- L12 scandium trialuminide: r2SCAN+D4 c33 202 GPa, c44 84.3 GPa, c66 84.3 GPa
- 413 MAX phase AlTi₄N₃: revTPSS K_0 209 GPa; vs expt.: bulk modulus = 216 GPa (powder, synchrotron X-ray diffraction in a diamond anvil cell to 55 GPa)
- Na2Ga2GeS6 (Fdd2): optB88-vdW mean atomic volume 24 Å³ per atom; vs expt.: volume = 23.31 Å³/atom (293 K, diffraction)
- L12 ErPt₃: revPBE+D3 formation energy -1.0 eV/atom; vs expt.: formation enthalpy = -370 kJ/mol (give or take 0.019, by direct synthesis calorimetry)
- C16 Zr2Ni (I4/mcm): r2SCAN+D4 local spin moment on Ni 0.00 μ_B
- lithium metagermanate (Cmc2₁, #36): r2SCAN+rVV10 mean atomic volume 10 Å³ per atom; vs expt.: volume = 10.66 Å³/atom (diffraction)
- La₃LuSe₆ (Pnnm, #58): revPBE+D3 mean atomic volume 26 Å³ per atom; vs expt.: volume = 26.68 Å³/atom (193 K, diffraction)
- dinickel silicide (Pnma, #62): HSE06+D3, Reuss's bound, as under hydrostatic pressure K_0 223 GPa; vs expt.: bulk modulus = 147 GPa (orthorhombic Pbnm, x-ray diffraction)